hexagonal NiMo intermetallic in P-6m2, hexagonal, same cell size and shape as NiFe
functional: WC
magnetic moment per atom: 0.00 μ_B/atom

rhombohedral Cu<sub>4</sub>SbCo<sub>3</sub>O<sub>8</sub> in R-3m, rhombohedral
functional: PBE+U
magnetic moment per atom: 0.17 μ_B/atom

Mn6SSe4Te in P3m1
functional: PBEsol
magnetic moment per atom: 2.41 μ_B/atom

half-Heusler NiMnSb, [001] axis strained uniaxially by -1.2%
functional: PBEsol
magnetic moment per atom: 1.33 μ_B/atom
experiment: unstrained NiMnSb (cubic, F-43m): saturation moment per atom 1.31 μB

monoclinic MnHgSe<sub>2</sub> (manganese mercury selenide) in Cm, monoclinic, [001] axis strained uniaxially by +3%
functional: PBE0
magnetic moment per atom: 0.00 μ_B/atom

CoFeTe2 in Imm2, biaxially strained by +2.4% in the (001) plane, cell otherwise fixed
functional: PBEsol
magnetic moment per atom: 0.42 μ_B/atom

tetragonal Sr<sub>2</sub>MnCoO<sub>6</sub> (strontium manganese cobalt oxide) in P4/mmm, tetragonal
functional: PBE
magnetic moment per atom: 0.54 μ_B/atom

orthorhombic Mn<sub>2</sub>V<sub>4</sub>Si<sub>5</sub> (manganese vanadium silicide) in Ibam, orthorhombic
functional: PBE
magnetic moment per atom: 0.00 μ_B/atom

orthorhombic VOS in Pmn2<sub>1</sub>, orthorhombic, same cell size and shape as TaOS
functional: vdW-DF
magnetic moment per atom: 0.33 μ_B/atom

NiAs-type CrSb
functional: LDA
magnetic moment per atom: 1.15 μ_B/atom

monoclinic Sr<sub>2</sub>CoZn<sub>2</sub>F<sub>10</sub> (strontium cobalt zinc fluoride) in C2/m, monoclinic
functional: PBE+U
magnetic moment per atom: 0.00 μ_B/atom

VSSe, 2D sheet, same cell size and shape as MoSSe
functional: r²SCAN
magnetic moment per atom: 0.33 μ_B/atom

orthorhombic CrO<sub>2</sub> (chromium oxide) in Pnma, orthorhombic, antiferromagnetic order between adjacent (010) planes
functional: r²SCAN
magnetic moment per atom: 0.00 μ_B/atom
experiment: CrO2 (P42/mnm): saturation moment per atom 0.67 μB (approximate)

trigonal CrCuSeTe in P3m1, trigonal, [0001] axis strained uniaxially by -1.6%
functional: LDA
magnetic moment per atom: 0.76 μ_B/atom

tetragonal CrZrCN in P4/mmm, tetragonal
functional: PBEsol
magnetic moment per atom: 0.53 μ_B/atom

Heusler Ni<sub>2</sub>MnSb
functional: PBE
magnetic moment per atom: 1.01 μ_B/atom
experiment: saturation moment per atom 0.925 μB (low-temperature magnetization)

Sr2LaRuO6 in R-3, -3% biaxial strain in the (11-20) plane
functional: vdW-DF
magnetic moment per atom: 0.30 μ_B/atom

orthorhombic KNaNiF<sub>4</sub> (potassium sodium nickel fluoride) in Fmm2, orthorhombic, (001) plane strained biaxially by -1.5%
functional: PBE
magnetic moment per atom: 0.00 μ_B/atom

Mn2Ir3Au3 in P-4m2, on the lattice of Mn2Co3Au3
functional: PBEsol
magnetic moment per atom: 0.90 μ_B/atom

cubic Co<sub>22</sub>InB<sub>6</sub> (cobalt indium boride) in Fm-3m, cubic
functional: PBE
magnetic moment per atom: 0.92 μ_B/atom

orthorhombic In<sub>2</sub>Ga<sub>3</sub>TiSb<sub>6</sub> (indium gallium titanium antimonide) in Pmm2, orthorhombic
functional: PBEsol
magnetic moment per atom: 0.08 μ_B/atom

orthorhombic Ca<sub>2</sub>RhO<sub>4</sub> (calcium rhodium oxide) in Cmce, orthorhombic
functional: LDA
magnetic moment per atom: 0.00 μ_B/atom

trigonal FeVOF<sub>5</sub> in P3<sub>1</sub>, trigonal
functional: r²SCAN
magnetic moment per atom: 0.25 μ_B/atom

orthorhombic Fe<sub>4</sub>Co intermetallic in Fmmm, orthorhombic, [010] axis strained uniaxially by -2%
functional: PBE
magnetic moment per atom: 2.27 μ_B/atom

hexagonal Ba<sub>2</sub>Mn<sub>2</sub>Sb<sub>2</sub>O in P6<sub>3</sub>/mmc, hexagonal
functional: HSEsol
remark: not the ground state
magnetic moment per atom: 1.43 μ_B/atom

tetragonal FeCoNi intermetallic in I4mm, tetragonal, at p = 12 GPa
functional: PBEsol
magnetic moment per atom: 1.58 μ_B/atom
experiment: Fe0.3333Co0.3333Ni0.3333 (alloy, Fm-3m) at ambient pressure: saturation moment per atom 1.7 μB (5 K, SQUID magnetometry)

orthorhombic FeNiB<sub>2</sub> (iron nickel boride) in Amm2, orthorhombic, [010] axis strained uniaxially by +2%
functional: r²SCAN
magnetic moment per atom: 0.36 μ_B/atom

hexagonal RbMnAs<sub>3</sub>O<sub>9</sub> in P-6c2, hexagonal
functional: PBE+U
magnetic moment per atom: 0.00 μ_B/atom

hexagonal Fe<sub>2</sub>GaB<sub>2</sub> (iron gallium boride) in P6<sub>3</sub>/mmc, hexagonal
functional: PBE
magnetic moment per atom: 0.46 μ_B/atom

Ba2FeNbO6 in P4/mmm, -2% biaxial strain in the (001) plane
functional: PBEsol
magnetic moment per atom: 0.37 μ_B/atom

tetragonal Fe<sub>3</sub>CoNi<sub>2</sub> intermetallic in P4/mmm, tetragonal, biaxially strained by +2% in the (001) plane, cell otherwise fixed
functional: PBE
magnetic moment per atom: 1.81 μ_B/atom

orthorhombic MnZr<sub>2</sub>MoB<sub>8</sub> (manganese zirconium molybdenum boride) in Pmmm, orthorhombic
functional: PBEsol
magnetic moment per atom: 0.26 μ_B/atom